First-principles data

* CrB-type HfAl: r2SCAN N(E) within ~0.2 eV of EF 0.514 states/eV per atom, Fermi-surface average of vF 5.194 10⁵ m/s, melting point 1841 K [experiment: melting point 2073 K (congruent melting point from the assessed Al-Hf phase diagram)]
* TiAlN2 in P3m1: PBEsol N(E) within ~0.2 eV of EF 0.214 states/eV per atom, G_VRH 85.77 GPa, Hill Young's modulus EH 225.4 GPa, second-order elastic constant C11 331.9 GPa, second-order elastic constant C12 151.5 GPa, second-order elastic constant C13 136.0 GPa [experiment: Ti0.5Al0.5N (alloy): Young's modulus 450 GPa (film, approximate, sputtered coating, residual stress -1.5 GPa)]
* Ru9Pt in P-6m2, at 3 GPa: PBE N(E) within ~0.2 eV of EF 0.863 states/eV per atom
* Ag in R-3m, at 2 GPa: optB88-vdW N(E) within ~0.2 eV of EF 0.280 states/eV per atom, Fermi-surface average of vF 13.28 10⁵ m/s
* CoPt2Ni2 in Imm2: PBEsol N(E) within ~0.2 eV of EF 1.296 states/eV per atom, spin polarization P close to the Fermi level -63.70 %, largest single-site spin moment (m_max) 1.857 μ_B
* Cs in Fm-3m: WC N(E) within ~0.2 eV of EF 1.246 states/eV per atom, Fermi-surface average of vF 5.407 10⁵ m/s
* HfNiSi2 in Pmma: PBE N(E) within ~0.2 eV of EF 0.433 states/eV per atom
* FeB-type TiSi in Pnma, +1% biaxial strain in the (001) plane: PBEsol N(E) within ~0.2 eV of EF 0.298 states/eV per atom, total energy per atom referenced to zero strain 2.948 meV/atom, mean in-plane stress σ∥ (positive = tensile) 3.230 GPa
* PtMoCSn in P3m1, at 12 GPa: PBE N(E) within ~0.2 eV of EF 0.652 states/eV per atom
* CrNbTe4 in Cmmm: PBEsol N(E) within ~0.2 eV of EF 0.685 states/eV per atom, spin polarization P close to the Fermi level 20.12 %
* PbZnSSe in P-6m2: LDA (remark: doubtful) N(E) within ~0.2 eV of EF 0.269 states/eV per atom
* TaWN2 in P3m1: SCAN N(E) within ~0.2 eV of EF 0.733 states/eV per atom, Fermi-surface average of vF 2.757 10⁵ m/s
* Au2CuClBr2 in P3m1: PBE+D3(BJ) (remark: doubtful) N(E) within ~0.2 eV of EF 0.284 states/eV per atom
* B5N3As2 in R3m: PBEsol N(E) within ~0.2 eV of EF 0.088 states/eV per atom
* HfS2 in P-3m1, on the lattice of NbS2: PBE+D3(BJ) N(E) within ~0.2 eV of EF 0.112 states/eV per atom
* MoRu3 in P-6m2, +3% uniaxial strain along [11-20]: r2SCAN N(E) within ~0.2 eV of EF 0.930 states/eV per atom, Fermi-surface average of vF 4.765 10⁵ m/s
* Al3P2As in P-3m1, +1% biaxial strain in the (0001) plane: r2SCAN N(E) within ~0.2 eV of EF 0.275 states/eV per atom, total energy per atom referenced to zero strain 2.112 meV/atom, mean in-plane stress σ∥ (positive = tensile) 1.977 GPa
* CsCl-type RuSi: PBE N(E) within ~0.2 eV of EF 0.119 states/eV per atom, G_VRH 108.3 GPa, Hill Young's modulus EH 284.7 GPa, second-order elastic constant C11 499.9 GPa, second-order elastic constant C12 132.6 GPa, second-order elastic constant C44 74.96 GPa
* MoReP2Br2 in P-6m2: PBE+D3(BJ) N(E) within ~0.2 eV of EF 0.622 states/eV per atom
* Ag2MnSi in Fm-3m: PBEsol N(E) within ~0.2 eV of EF 0.337 states/eV per atom, Fermi-surface average of vF 6.644 10⁵ m/s, spin polarization P close to the Fermi level -28.09 %, largest single-site spin moment (m_max) 3.787 μ_B
* AgIn2Sn2 in Fmm2: PBEsol N(E) within ~0.2 eV of EF 0.466 states/eV per atom
* 2H-AgNiO2 in P63/mmc: PBE N(E) within ~0.2 eV of EF 0.517 states/eV per atom, largest single-site spin moment (m_max) 0.742 μ_B [experiment: AgNiO2 (2H delafossite, charge-ordered tripled cell, P6322): ordered moment 1.552 μB (for Ni, 4 K, neutron powder diffraction)]
* Nb4AsP3 in C2, +1.6% biaxial strain in the (001) plane: BLYP N(E) within ~0.2 eV of EF 0.219 states/eV per atom, total energy per atom referenced to zero strain 9.229 meV/atom, mean in-plane stress σ∥ (positive = tensile) 5.079 GPa
* ZrTaC2 in R-3m: r2SCAN+rVV10 N(E) within ~0.2 eV of EF 0.264 states/eV per atom, Fermi-surface average of vF 7.797 10⁵ m/s